First-principles data

The (001) surface of CsIr2PS [I4mm] (another cut) was studied in GGA-PBE, where its surface energy σ equals 0.36 J/m2.
Ag<sub>8</sub>Ge [Cmcm] was studied in r2SCAN+rVV10, where its cell volume per atom equals 16.9 Å³ per atom.
Within r²SCAN, Ru: the Ru(0001) surface with 1 C, 1 Ru and 3 H added, structure 5bfcaf is found to have an energy relative to the starting structure of -0.59 eV.
ZnHgGeS<sub>4</sub> [I-4] was studied in r2SCAN+rVV10, where its heat of formation equals -0.51 eV per atom.
Within r²SCAN, 3R-ScAgO<sub>2</sub> is found to have a clamped-ion permittivity ε<sub>∞</sub> computed with the r2SCAN functional of 5.40.
Tb5Ni2In [I4/mcm] was studied in BEEF-vdW (remark: 4f levels left out), where its calculated energy band gap equals 0.00 eV.
Within GGA-PBE, the (101) facet of BaLi<sub>2</sub>Ge [Pmmn] is found to have an E<sub>vac</sub> − E<sub>VBM</sub> of 2.75 eV.
Within HSE, Al(CN)3 [Fm-3m] is found to have a calculated energy band gap of 6.82 eV.
Within r²SCAN, PaCsO<sub>3</sub> [C2/m] is found to have a cell volume per atom of 22.0 Å³ per atom.
Within r2SCAN+rVV10, PbMg2I6 [P-3m1] is found to have a ρ of 5.11 g/cm³, a formation energy with respect to competing phases of 18 meV/atom and an E<sub>coh</sub> per atom of 2.76 eV per atom.
Within r²SCAN, PtSrBa<sub>2</sub> [P3m1] is found to have a cell volume per atom of 48.1 Å³ per atom.
AlZr<sub>3</sub> [Pm-3m] was studied in r²SCAN, where its cell volume per atom equals 21.0 Å³ per atom. As measured, it has a volume of 21.18 Å³/atom (diffraction).
Within r2SCAN+rVV10, Sc2RuAl [Fm-3m] is found to have a heat of formation of -0.55 eV per atom.
GaSb doped to 10^19.35 cm⁻³ with zinc, grown at 625 °C in 10^−2 bar of hydrogen with the anion chemical potential a fraction 0.5 of the way from the anion-poor to the anion-rich limit, and subsequently annealed at 450 °C was studied in VASP (PBEsol), where its log10 hole carrier concentration (cm-3) equals 19.56, its acceptor level measured from the valence-band edge equals 0.0105 eV, its log10 of the number of compensating elementary charges per cm³ equals 14.42 and its supersaturation (μ − μ<sub>sat</sub>) equals -0.633 eV.
Within RPBE, the (001) facet of Pt<sub>5</sub>TaSi [P4/mmm] is found to have a ΔE_H (RPBE) of -0.46 eV.
Nb<sub>2</sub>Cs<sub>8</sub>O<sub>9</sub> [P-1] was studied in r²SCAN, where its total magnetic moment per atom equals 0.00 Bohr magnetons per atom.